With QSGW, we obtain for ordered Ga$_{0.5}$Al$_{0.5}$P$_{0.5}$As$_{0.5}$ (space group Pmm2, orthorhombic) (+2.25% biaxial strain in the (100) plane, other dimensions held) a computed smallest direct gap of 2.269 eV. Calculations on C8H7BrO2 (space group P-1) (at 6 GPa) with DSH yield a computed smallest direct gap of 4.051 eV. Calculations on Ca$_{2}$SF$_{2}$ (space group P-3m1, trigonal) with DSH yield a computed smallest direct gap of 6.183 eV. With HSE06+D3, we obtain for N (space group P6$_{3}$/mmc, hexagonal) (+1% biaxial strain in the (0001) plane) a computed smallest direct gap of 9.361 eV. As measured, N2 (Pa-3) has an optical gap of 8.5 eV (film, 6 K, VUV absorption).